Computed values

| Formula | Space group | Case | Method | Remark | Volume [Å³/atom] | experiment |
|---|---|---|---|---|---|---|
| Ti₇C₃N₄ | I4mm, #107 | at 3 GPa | PET-MAD-S 1.6 (machine-learned potential) | - | 9.7 | - |
| VCuCl₂F | C2/m, #12 | at 1.5 GPa | DFT (PBEsol) | doubtful: it relaxed to a cell whose proportions differ from the given one's by over 8% | 16.4 | - |
| SnBiSbS₄ | I-4m2, #119 | - | PET-MAD-S 1.6 (machine-learned potential) | - | 25.6 | - |
| wurtzite InP | - | uniaxial strain ε = +1.6% along [1-100] | GFN1-xTB (tight binding) | - | 26.9 | unstrained InP (F-43m): volume 25.27 Å³/atom (diffraction) |
| CsSnI₂Br | Imma, #74 | C2/m configuration | DFT (PBEsol) | - | 43.5 | - |
| In₂PAs | Cm, #8 | - | PET-OMAD-S (machine-learned potential) | - | 26.8 | - |
| In₂AlP₂As | P3m1, #156 | - | SevenNet-0 (machine-learned potential) | - | 25.4 | - |
| intermetallic Na₂MgSn | P6₃/mmc, #194 | - | optB86b-vdW | - | 27.4 | volume 27.85 Å³/atom (293 K, diffraction) |
| Ga₄AlP₂Sb₃ | R3m, #160 | - | PET-OMat-S (machine-learned potential) | - | 26.3 | - |
| TaNbC₂ (tantalum niobium carbide) | P-6, #174 | biaxially strained by +1.6% in the (0001) plane | PET-OMat-S (machine-learned potential) | - | 12.6 | - |
| intermetallic TiCoNiAl | P4mm, #99 | - | DFT (PBE) | - | 12.8 | - |
| Mo₆AgS₈ Chevrel phase | - | uniaxial strain ε = +0.75% along [1-100] | DFT (PBE) | - | 18.5 | - |
| Ba₃SrNb₂O₉ (barium strontium niobium oxide) | P6₃/mmc, #194 | biaxially strained by -1.5% in the (0001) plane | DFT (r2SCAN) | - | 16.4 | unstrained Ba3SrNb2O9 (P63/mmc): volume 16.33 Å³/atom (diffraction) |
| V | Im-3m | - | MACE-MPA-0 (machine-learned potential) | - | 13.2 | volume 13.83 Å³/atom (diffraction) |
| K2TaNbO6 | P4/mmm | -0.5% biaxial strain in the (110) plane | PET-MAD-S 1.6 (machine-learned potential) | - | 12.7 | - |
| B1 LaP | - | - | MACE-MPA-0 (machine-learned potential) | - | 27.8 | volume 27.34 Å³/atom (diffraction) |
| WVO₄ (tungsten vanadium oxide) | Cmmm, #65 | - | DFT (PBE) | - | 10.9 | - |
| CuFeZr₂O₆ (copper iron zirconium oxide) | R3, #146 | - | MACE-MPA-0 (machine-learned potential) | - | 12.2 | - |
| HfWV₂O₈ (hafnium tungsten vanadium oxide) | Cmm2, #35 | - | DFT (PBEsol) | - | 10.9 | - |
| PbWSe₄ (lead tungsten selenide) | P2/m, #10 | - | vdW-DF-cx | - | 24.6 | - |
| Al2PAs | R3m | - | MACE-MPA-0 (machine-learned potential) | - | 21.9 | - |
| AuOH | Fddd | - | MACE-MPA-0 (machine-learned potential) | - | 11.5 | - |
| MgCd₃Zn₂Te₆ (magnesium cadmium zinc telluride) | P3m1, #156 | biaxially strained by -1% in the (0001) plane | SevenNet-l3i5+D3(BJ) (machine-learned potential) | - | 31.9 | - |
| Cd₅Se₂Te₃ | I-4m2, #119 | - | DFT-LDA | - | 31.1 | - |